Calculated properties

At the LDA level, a 2D sheet of VZr$_{3}$Te$_{8}$ in R$\bar{3}$m (2-layer slab) shows a DOS within ~0.2 eV of E$_{F}$ of 0.521 states/eV per atom, a spin polarisation in the vicinity of the Fermi level of 59.15 % and a maximum site-projected spin moment of 1.685 μ_B. According to vdW-DF3-opt2, Ta$_\text{Nb}^{0}$ in NbTa$_{2}$Sb in P4$_{2}$/mmc (calculated in a cell of 32 atoms) has a DOS within ~0.4 eV of E$_{F}$ of 0.583 states/eV per atom. According to HSE06+D3, a 2D sheet of H$_{2}$Cd$_{2}$O$_{3}$ in P$\bar{3}$m1 (1-layer-thick film) has a thickness excluding van der Waals radii of 6.870 angstrom and a lattice constant a of 3.428 angstrom. According to GW (G₀W₀@r2SCAN), Al$_{4}$Sc$_{3}$YN$_{8}$ in Cm has a calculated largest energy gap near the Fermi level of 1.975 eV and a calculated energy gap between occupied and unoccupied states of 1.975 eV. According to GGA-PBEsol, PdPt2Ge4 in P2/m has a calculated band gap of 0.00 eV. At the PET-OMat-S+D3(BJ) (machine-learned potential) level, Cu$_{3}$Na$_{3}$P$_{2}$Se$_{2}$S$_{6}$ in P1 shows a bulk elastic modulus of 42 GPa. At the HSE level, a (100)-oriented SnNi$_{3}$Pt$_{4}$ surface in I4/mmm (3.9 Å thin film) (remark: doubtful) shows a workfunction of 4.78 eV. According to optB88-vdW, a (11$\bar{2}$0)-oriented InPdPtLa surface in P$\bar{6}$m2 (11.5 Å thin film) has a workfunction of 3.77 eV. According to DD-r2SCANH, Ga$_\text{Si}$ (site 2 of 2) in GeSi$_{2}$N$_{4}$ in P2$_{1}$/m (25% Ga-doped) (remark: doubtful) has a net spin magnetisation per cell of 0.300 μ_B and a maximum site-projected spin moment of 0.205 μ_B. According to r²SCAN, LaIrRhSnP in P4/nmm has an average volume per atom of 18.8 Å³/atom. At the r²SCAN level, a (0001)-oriented Pd$_{3}$Hf surface in R$\bar{3}$m (18.3 Å thin film) shows a mean NN distance of 2.746 angstrom and a film thickness measured between the outermost atomic centers of 16.14 angstrom. At the GGA-PBEsol level, AcHO$_{2}$ in P2$_{1}$/m shows a wavenumber of the lowest-lying optical phonon at the Brillouin zone centre (negative if imaginary) of -257.2 cm-1. According to GGA-PBEsol, CoFe$_{3}$Mn$_{6}$Ge$_{6}$ in P312 has a mass per unit volume of 8.163 g/cc, a mean NN distance of 2.406 angstrom, a lattice constant a of 6.973 angstrom, a unit-cell edge length c of 4.792 angstrom, a mean interatomic distance between iron and its 8 nearest neighbouring atoms of 2.440 angstrom and a mean interatomic distance between cobalt and its 8 nearest neighbouring atoms of 2.431 angstrom. According to LDA, a neutral C interstitial in HfTa4VC4 in P2/m (30-atom cell) has a DOS within ~0.4 eV of E$_{F}$ of 0.386 states/eV per atom. At the r²SCAN level, Al$_{5}$Co$_{6}$Ti in Cmmm shows a lattice constant a of 4.017 angstrom, a b-axis length of 12.06 angstrom and a unit-cell edge length c of 5.706 angstrom. According to r²SCAN, a (110)-oriented Pt$_{4}$Rh$_{4}$W surface in I4/mmm (11.5 Å thin film) has a mean NN distance of 2.650 angstrom, a film thickness measured between the outermost atomic centers of 9.633 angstrom and a minimum atomic pair distance r$_{min}$ of 2.564 angstrom. At the r2SCAN+SOC level, RhLa$_{2}$Se in R$\bar{3}$m (remark: doubtful: it includes the strain energy of another functional's geometry) shows a formation energy of -1.47 eV per atom. At the LDA level, a 2D sheet of 1T-SnSSe (2-layer slab) (remark: doubtful) shows an ionization energy of 6.56 eV. At the HSE level, the (100) surface of Pt2NiCu3 in C2/m (15.6 Å film) shows a calculated band gap of 0.00 eV. According to HSE12s, Cu$_{2}$Li$_{14}$O$_{9}$ in P$\bar{3}$ (remark: doubtful) has a calculated band gap of 3.86 eV. At the HSE level, Zn$_\text{Ga}$ (site 4 of 5) in Ga$_{5}$In$_{3}$P$_{7}$As in Pmm2 (1-in-10 replacement) shows a calculated largest energy gap near the Fermi level of 1.391 eV and a calculated energy gap between occupied and unoccupied states of 0.000 eV. At the r²SCAN level, a (101) slab of In$_{2}$Pt (thickness t ≈ 11 Å) shows a workfunction of 4.36 eV. According to HSE, Ta$_\text{Nb}$ in SnNb$_{2}$Ti in P4$_{2}$/mmc (1-in-16 replacement) has a substitutional energy of 0.24 eV. According to HSE, Ir$_\text{Co}$ in Bi$_{2}$CoHf$_{4}$ in C2/c (1-in-4 replacement) has a substitutional energy of -2.12 eV. At the r2SCAN+D3(BJ) level, the (110) surface of ZrGe in Pnma (6.8 Å film) shows a DOS within ~0.2 eV of E$_{F}$ of 0.597 states/eV per atom. According to r²SCAN, a (100) slab of PdMnYSi$_{2}$ (approx. thickness 8 Å, Cu instead of the outermost Mn) has a DOS within ~0.2 eV of E$_{F}$ of 0.450 states/eV per atom, a spin polarisation in the vicinity of the Fermi level of 2.64 % and a maximum site-projected spin moment of 3.564 μ_B. According to r²SCAN, W$_\text{Mo}$ in AlMo$_{2}$Nb$_{2}$C$_{3}$ in P6$_{3}$/mmc (6.25% W-doped) has a lattice constant a of 3.120 angstrom, a unit-cell edge length c of 23.67 angstrom, an average distance from the dopant site to its 3 nearest neighbors of 2.079 angstrom and a ΔV/V (per-atom volumes) of -0.009 %. According to r²SCAN, V$_\text{Te}^{0}$ (next to 2 Cd and 2 Hg) in Hg$_{2}$CdSeTe$_{2}$ in Imm2 (calculated in a cell of 30 atoms) has an average displacement of first-nearest-neighbor atoms away from the defect site of -0.225 angstrom and a maximum change in position of a host atom of 0.980 angstrom. At the LDA level, Sb$_\text{P}^{0}$ (site 1 of 3) in In$_{4}$P$_{3}$Sb in P1 (relative to the pure elements, supercell of 32 atoms) (remark: doubtful: it includes the strain energy of another functional's geometry) shows a ΔE$_{f}$ of 0.05 eV. According to SevenNet-0 (machine-learned potential), Li$_\text{i}^{0}$ in scheelite-type LuPO$_{4}$ (relative to the pure elements, supercell of 24 atoms) has a ΔE$_{f}$ of 0.83 eV. According to r2SCAN+rVV10, ZrBaO$_{3}$ in Imma (remark: doubtful: it includes the strain energy of another functional's geometry) has a formation energy of -3.72 eV per atom. Experimentally, ZrBaO3 (Pm-3m) has a formation enthalpy of -1780 kJ/mol (298 K, Barin's thermochemical tables). According to r2SCAN+D3(BJ), a (001)-oriented pseudobrookite TiSc$_{2}$O$_{5}$ surface (10.0 Å thin film) has a surface energy of 1.23 J/m^2.